DFT results

* C7Hf2Ta5 in I4/mmm, #139, +2% uniaxial strain parallel to [110]: DFT (PBE) electronic DOS in a window of about ±0.4 eV centered on the Fermi energy 0.294 states/eV per atom, E_strained − E_unstrained 8.341 meV per atom, longitudinal stress in uniaxial tension (+) or compression (−) 11.21 GPa
* Mo2S7SeW2 in P3m1, #156: GFN1-xTB (tight binding) (remark: doubtful: it relaxed to a cell whose proportions differ from the given one's by over 8%) computed band gap 0.65 eV
* BaO6Ru2Sr in Amm2, #38, +1% uniaxial strain parallel to [001]: vdW-DF-cx cell volume per atom 12.7 Å³ per atom
* 8H-ZnS in P63mc: MACE-MPA-0 (machine-learned potential) cell volume per atom 20.2 Å³ per atom; vs measured: volume = 19.71 Å³/atom (8-layer polytype, diffraction)
* SSe3Ti2, atomically thin sheet: DFT (PBEsol) vacuum work function 5.38 eV
* As2B5P3 in R3m, #160: DFT (PBEsol) static dielectric constant κ 9.7
* La4O9Y2 in C2/m, #12: DFT (r2SCAN) directionally averaged hole effective mass (harmonic mean) 1.773 m_e
* AlIn5PSb5 in Cm, #8, +2% uniaxial strain parallel to [100]: DFT (PBE) cell volume per atom 34.1 Å³ per atom
* cubic hafnia: DFT (PBEsol) polycrystalline P-wave velocity 6.261 km/s, shear sound speed (polycrystalline) 3.305 km/s, θD from the mean sound velocity 501.6 K; vs measured: HfO2 (P21/c): Debye temperature = 484 K (polycrystal, from elastic constants, from sonic-resonance elastic moduli)
* Mg5S3Te2 in I-4m2: PBEsol+D3(BJ) (remark: doubtful: it relaxed to a cell whose proportions differ from the given one's by over 8%) directionally averaged hole effective mass (harmonic mean) 0.848 m_e
* Na5LiTe6 in P-62m: DFT (r2SCAN) electronic DOS in a window of about ±0.4 eV centered on the Fermi energy 0.345 states/eV per atom
* AgCr2Li3O6 in C2/m, #12: PBE+U unit-cell parameter a 5.140 Å, unit cell dimension b 9.051 Å, c 5.412 Å, interaxial angle β in the conventional cell 109.2 deg